Simulation summary

Compound, Symmetry, Case, experiment, Theory, Remark, Result
tungsten selenide (WSe2), -, atomically thin sheet, -, DFT (PBEsol), doubtful, m_e* 0.58 mₑ
BaLiAgGeSe4, I-4, uniaxial strain ε = +3% along [001], -, r2SCAN meta-GGA, -, ΔE vs. the undeformed cell 2.056 meV atom⁻¹; uniaxial normal stress (compression negative) 0.799 GPa
delafossite ScCuO2, R-3m, pressurized to 3 GPa, "ScCuO2 (3-layer polytype, R-3m) at ambient pressure: optical gap 3.88 eV (powder, UV-vis absorption spectra)", DFT-LDA, -, calculated bandgap energy 2.15 eV
Mg2GeSiO6, R3, R3 order with 12% unlike pairs, -, MACE-MPA-0 (machine-learned potential), -, heat of formation -2.44 eV atom⁻¹
Cu2WS4, P-42m, -1.5% biaxial strain in the (001) plane, -, PBE+D3(BJ), without LO-TO splitting, top zone-centre optical mode 450 cm-1
Cd2AsCl, R3m, "biaxial ε_∥ = +0.8%, (0001) plane", -, DFT (PBEsol), -, out-of-plane strain ε_⊥ for the (0001) orientation -0.750 %
PbSi3C2Ge2, Cmm2, -, -, DFT (PBE), -, volume 17.4 Å³ per atom
Sc2Al3GaN6, P4mm, -, -, DFT (PBE), -, directionally averaged hole effective mass (harmonic mean) 0.306 mₑ
intermetallic YFe3, R-3m, uniaxial strain ε = -0.75% along [0001], -, CHGNet 0.3.0 (machine-learned potential), -, ΔE vs. the undeformed cell 0.296 meV atom⁻¹; uniaxial normal stress (compression negative) -0.847 GPa
BiTeI, -, "atomically thin sheet, biaxial strain ε_∥ = -0.75%", -, HSE06@PBE, doubtful, conduction band minimum below the vacuum level 3.84 eV
intermetallic InGaBi2, P-4m2, -, -, DFT (PBEsol), doubtful, DOS near E_F (about ±0.2 eV) 0.244 states/eV per atom
intermetallic Fe2CoNi, Amm2, -, -, MACE-MPA-0 (machine-learned potential), doubtful: it relaxed to a cell whose proportions differ from the given one's by over 8%, heat of formation 0.00 eV atom⁻¹
cesium silver tantalum sulfide (Cs2AgTaS4), Fddd, uniaxial strain ε = -1.5% along [100], -, DFT (PBEsol), -, longest S–neighbour distance in the first coordination sphere 2.501 Å; mean lateral strain ε_lat 0.418 %
intermetallic ScHfMo2Ga2, Amm2, "uniaxially strained by +3% along [010], zero transverse strain", -, DFT (PBEsol), -, uniaxial normal stress (compression negative) 6.261 GPa
SnScSbS4, I-4m2, -, -, DFT-LDA, doubtful: the gap is so narrow that the bands may be crossed or inverted, calculated smallest valence-to-conduction band gap at the same k-point 0.253 eV
cubic BaZrO3, -, uniaxial strain ε = -1.6% along [110], -, DFT (PBE), -, m_e* 0.49 mₑ